DFT results

We ran HSE06+D3 on monoclinic PbH4 (C2/c) (under an applied pressure of 2 GPa) and found that its cell parameter a is 8.547 Å, its b-axis lattice constant is 4.206 Å, its length of lattice vector c is 8.516 Å, its density ρ is 5.428 g cm⁻³, its mean nearest-neighbour (NN) spacing is 1.747 Å and its shortest Pb nearest-neighbour distance is 1.746 Å.
When orthorhombic Mg3In2Ge3 (Immm) is calculated with PBEsol, the cell volume per atom is 20.7 Å³/atom.
We ran vdW-DF2 on tetragonal CsRb2ReO4 (P-421m) (remark: doubtful) and found that its CBM effective mass is 3.00 m_e.
When tetragonal MoNi2Ga (P4/mmm) is calculated with LDA, the density of states N(E) averaged over approximately E_F ± 0.2 eV is 0.814 states/eV per atom and the Fermi velocity averaged over the Fermi surface is 3.757 10⁵ m/s.
When rhombohedral HfCr2C2 (R-3m) is calculated with PBEsol, the density ρ is 9.519 g cm⁻³, the mean nearest-neighbour (NN) spacing is 2.021 Å, the cell parameter a is 2.996 Å, the length of lattice vector c is 20.63 Å and the average Cr-site bond length (3 nearest neighbors) is 1.958 Å.
When CdI2-type stannic selenide is calculated with rVV10, the bulk modulus B is 35 GPa.
When VFeCoGa (P42/mmc) is calculated with PBEsol, the cell volume per atom is 11.3 Å³/atom.
We ran PBEsol+SOC on CoC4N2H4Br2 (Cmmm) and found that its largest atomic spin magnetic moment is 2.393 Bohr magnetons and its maximum absolute m_orb over all atomic sites is 0.240 Bohr magnetons.
Experiment gives Bi2S3 (Pnma) an electron mass of 0.76 m_e (polycrystal, 3.4e+19 carriers per cm³, 295 K). When monoclinic bismuth sulphide (P21/m) is calculated with r2SCAN+D4 (remark: doubtful), the CBM effective mass is 0.33 m_e.
We ran PBEsol on orthorhombic Au2Pd2SnBi (Cmcm) and found that its cell volume per atom is 19.5 Å³/atom.
Measurements on Co2MnGa (Fm-3m) find a formation enthalpy of -120 kJ/mol (powder, 298 K, high-temperature direct synthesis calorimetry). When full-Heusler Co2MnGa is calculated with RPA@PBEsol (remark: doubtful: it includes the strain energy of another functional's geometry), the formation energy per atom is -0.22 eV/atom.
We ran r2SCAN on rhombohedral Hf2GaC (R3m) and found that its formation energy per atom is -0.84 eV/atom.
When AuVS2 (P63/mmc) at ambient pressure is measured, the volume is 16.49 Å³/atom (diffraction). When rhombohedral AuVS2 (R-3m) (under an applied pressure of 10 GPa) is calculated with r2SCAN, the cell volume per atom is 15.6 Å³/atom.
As measured, C10H6N4O4 (Fmmm) at ambient pressure has a volume of 9.86 Å³/atom (293 K, diffraction). We ran rVV10 on orthorhombic C10H6N4O4 (Fmmm) (under an applied pressure of 1 GPa) and found that its cell volume per atom is 9.2 Å³/atom.
We ran LDA on FeTi2S4 (F-43m) (+3% biaxial strain in the (111) plane) and found that its density of states N(E) averaged over approximately E_F ± 0.4 eV is 0.971 states/eV per atom and its largest atomic spin magnetic moment is 2.498 Bohr magnetons.
We ran B3PW91 on tetragonal AgHg2AlSe4 (I-42m) and found that its calculated lowest direct bandgap is 1.232 eV.
When orthorhombic C5H12Cl2N2Pd (P212121) (under an applied pressure of 4.5 GPa) is calculated with B3LYP, the calculated bandgap is 3.99 eV.
We ran r2SCAN+rVV10 on orthorhombic CuAg4 (Immm) and found that its density of states N(E) averaged over approximately E_F ± 0.2 eV is 0.242 states/eV per atom.
We ran AM05 on rhombohedral HfSn5N8 (R-3m) and found that its CBM effective mass is 0.12 m_e.
We ran PET-OMat-S (machine-learned potential) on tetragonal Ti5MoRh4 (P4/mmm) and found that its formation energy per atom is -0.65 eV/atom.
As measured, Co (Fm-3m) has a volume of 11.13 Å³/atom (diffraction). When ε-cobalt metal (P4132) is calculated with PET-OMat-S (machine-learned potential), the cell volume per atom is 11.1 Å³/atom.
We ran HISS on rhombohedral CrCoF6 (R-3) and found that its net magnetic moment μ is 0.12 Bohr magnetons per atom.
We ran SG4 on orthorhombic YNiSn2 (Cmcm) and found that its cell volume per atom is 21.4 Å³/atom.
We ran PET-OMat-S (machine-learned potential) on tetragonal Rb2NiH4 (I4/mmm) and found that its elastic constant C44 is 5.17 GPa, its Poisson's ratio (Voigt–Reuss–Hill average) is 0.292, its polycrystalline longitudinal sound velocity is 2.864 km/s, its isotropic aggregate V_S is 1.552 km/s and its θ_D from the mean sound velocity is 189.6 K.
When tetragonal GeTa2C2Sn (I-4m2) is calculated with PBEsol, the density of states N(E) averaged over approximately E_F ± 0.2 eV is 0.819 states/eV per atom.
When orthorhombic CrMoAs2 (Pmc21) (under an applied pressure of 4 GPa) is calculated with PBEsol+DMFT, the largest long-lived d-shell local moment in the paramagnetic state is 0.877 Bohr magnetons, the maximum equal-time d-shell moment is 2.172 Bohr magnetons and the quasiparticle mass enhancement 1/Z is 1.593.
When tetragonal ordered AlAs0.8P0.2 (I-4) is calculated with PBEsol, the bulk modulus B is 75 GPa.
When hexagonal MoRuCo (P63/mmc) is calculated with PBEsol, the density of states N(E) averaged over approximately E_F ± 0.2 eV is 0.671 states/eV per atom.
When cubic MnIr3Ga4 (Im-3m) is calculated with PET-OMat-S (machine-learned potential) (remark: not the ground state), the polycrystalline longitudinal sound velocity is 4.266 km/s, the isotropic aggregate V_S is 2.117 km/s and the θ_D from the mean sound velocity is 294.3 K.
We ran PBEsol on rhombohedral Al6BAs7 (R3m) and found that its hole effective mass m_h* harmonically averaged over directions is 0.177 m_e.
We ran DD-RSH-CAM on orthorhombic LiAg2Cl3 (Cmcm) and found that its photon energy at which the absorption coefficient reaches 10 μm⁻¹ is 6.294 eV, its optical reflectivity at a wavelength of 589 nm is 8.838 %, its optical constant n at 589 nm is 1.846, its 589 nm extinction coefficient is 0.000, its optical constant n at 193 nm is 2.429 and its 193 nm extinction coefficient is 0.231.
When SbPSe (P4/nmm) is calculated with HSE06 (remark: doubtful: it relaxed to a cell whose proportions differ from the given one's by over 8%), the cell volume per atom is 23.8 Å³/atom.